DFT results

[SevenNet-l3i5 (machine-learned potential)] layered perovskite O₄RuSr₂ in I4/mmm, -2.4% isotropic strain within the (001) plane: volume = 14 Å³/atom; vs expt.: unstrained O4RuSr2 (I4/mmm): volume = 13.64 Å³/atom (diffraction)
[CHGNet 0.3.0 (machine-learned potential)] AlFeO₃ in R32, 4 GPa: volume = 9 Å³/atom; vs expt.: AlFeO3 (Pna21) at ambient pressure: volume = 9.82 Å³/atom (30 K, diffraction)